First-principles data

We ran DFT (PBEsol) on PtRhMo<sub>6</sub> in P4/mmm, #123 and found that its volume per atom is 15.0 Å^3/atom.
We ran DFT (LDA) on GeSi2O6 in C2 (+2.4% uniaxial strain along [100]) and found that its volume per atom is 12.2 Å^3/atom.
We ran DFT (LDA) on BiSb<sub>3</sub>SeTe<sub>5</sub> in Cm, #8 and found that its volume per atom is 30.4 Å^3/atom.
We ran GFN1-xTB (tight binding) on Ge<sub>2</sub>SiC in P3m1, #156 and found that its volume per atom is 18.1 Å^3/atom.
When BiP<sub>4</sub>TaO<sub>10</sub> in Pc, #7 is calculated with DFT (r2SCAN), the volume per atom is 14.8 Å^3/atom.
When TaMo3S7Te in Cm (-1.5% biaxial strain in the (100) plane) is calculated with r2SCAN+D3(BJ), the volume per atom is 18.7 Å^3/atom.
As measured, BiI (C2/m) has a volume of 39.78 Å³/atom (diffraction). When BiI in Pm-3m is calculated with r2SCAN+D3(BJ), the volume per atom is 32.2 Å^3/atom.
We ran PBE+U on ZnFe<sub>2</sub>Rb<sub>2</sub>O<sub>4</sub> in C2/c, #15 and found that its volume per atom is 16.7 Å^3/atom.
We ran MACE-MPA-0 (machine-learned potential) on Cu<sub>4</sub>KO<sub>3</sub> in P4/mmm, #123 and found that its volume per atom is 13.9 Å^3/atom.
When ordered Ga<sub>0.2</sub>Al<sub>0.8</sub>P<sub>0.6</sub>As<sub>0.4</sub> in Imm2, #44 is calculated with DFT (PBE), the volume per atom is 21.9 Å^3/atom.
When Zr2CuAuIn in Cmmm is calculated with DFT (PBEsol), the volume per atom is 18.8 Å^3/atom.
Measurements on unstrained CaTiO3 (I4/mcm) find a volume of 11.76 Å³/atom (298 K, diffraction). We ran DFT (r2SCAN) on tetragonal calcium titanium oxide in I4/mcm, #140 ([110] axis strained uniaxially by -2%) and found that its volume per atom is 11.1 Å^3/atom.
When Zn<sub>2</sub>NCl in P3m1, #156 is calculated with DFT (PBEsol), the volume per atom is 16.5 Å^3/atom.
When PdPtSi<sub>2</sub> in Pmn2<sub>1</sub>, #31 ([010] axis strained uniaxially by +2%) is calculated with PET-MAD-S 1.6 (machine-learned potential), the volume per atom is 15.0 Å^3/atom.
In the lab, unstrained Ag (Fm-3m) shows a volume of 16.87 Å³/atom (diffraction). We ran DFT (PBEsol) on face-centered cubic elemental silver ([110] axis strained uniaxially by +1.5%) and found that its volume per atom is 16.6 Å^3/atom.
We ran DFT (PBEsol) on CoFe<sub>15</sub> in Pm-3m, #221 ([001] axis strained uniaxially by +2%) and found that its volume per atom is 11.0 Å^3/atom.
When ordered PbZr<sub>0.5</sub>Ti<sub>0.5</sub>O<sub>3</sub> in Amm2, #38 is calculated with SevenNet-0 (machine-learned potential), the volume per atom is 14.5 Å^3/atom.
We ran DFT (PBE) on TiMoN2 in P-6 and found that its volume per atom is 10.6 Å^3/atom.
When SiGe5N8 in Pm (-1.5% uniaxial strain along [010]) is calculated with DFT (PBEsol), the volume per atom is 11.9 Å^3/atom.
When ordered Ga<sub>0.25</sub>In<sub>0.75</sub>N in Cm, #8 is calculated with PET-OMat-S (machine-learned potential), the volume per atom is 15.0 Å^3/atom.
Experiment gives La2Sb (I4/mmm) a volume of 32.32 Å³/atom (diffraction). When La<sub>2</sub>Sb in I4/mmm, #139 is calculated with PET-OMAD-S (machine-learned potential), the volume per atom is 31.7 Å^3/atom.
We ran SevenNet-0 (machine-learned potential) on Fe<sub>2</sub>LaP<sub>2</sub> in I4/mmm, #139 and found that its volume per atom is 15.9 Å^3/atom.
Measurements on BAs (F-43m) find a volume of 13.63 Å³/atom (diffraction). We ran DFT (PBEsol) on cubic boron arsenide in F-43m, #216 and found that its volume per atom is 13.5 Å^3/atom.
We ran PET-MAD-S 1.6 (machine-learned potential) on Ga<sub>3</sub>N<sub>2</sub>P in P3m1, #156 and found that its volume per atom is 14.0 Å^3/atom.
When Al<sub>2</sub>GaSbAs<sub>2</sub> in I-4m2, #119 (under 6 GPa pressure) is calculated with SevenNet-l3i5 (machine-learned potential), the volume per atom is 23.9 Å^3/atom.
When SnCsIBr<sub>2</sub> perovskite in P4/mmm, #123 is calculated with DFT (r2SCAN), the volume per atom is 42.8 Å^3/atom.
We ran PET-OMAD-S (machine-learned potential) on Ti2CN in R-3m and found that its volume per atom is 9.6 Å^3/atom.
We ran DFT (PBE) on ordered In<sub>1.5</sub>Al<sub>0.5</sub>NSb in Cmm2, #35 (under 1 GPa pressure) and found that its volume per atom is 22.5 Å^3/atom.
Experimentally, unstrained Cs2LiScCl6 (R-3m) has a volume of 27.66 Å³/atom (diffraction). When rhombohedral Cs2LiScCl6 in R-3m, no. 166 (+2.4% equibiaxial strain in (10-10)) is calculated with DFT (PBEsol), the volume per atom is 27.6 Å^3/atom.
We ran DFT (PBEsol) on YbC<sub>6</sub> in P6<sub>3</sub>/mmc, #194 ((0001) biaxial strain, ε = -0.75%) and found that its volume per atom is 10.0 Å^3/atom.
We ran DFT (PBEsol) on Ni<sub>2</sub>PdCoGe<sub>4</sub> in Pm, #6 ([100] axis strained uniaxially by -1.5%) and found that its volume per atom is 13.6 Å^3/atom.
In experiments on Ag2Te (P21/c), the volume is 22.56 Å³/atom (297 K, diffraction). We ran r2SCAN+rVV10 on β-silver(I) telluride and found that its volume per atom is 22.6 Å^3/atom.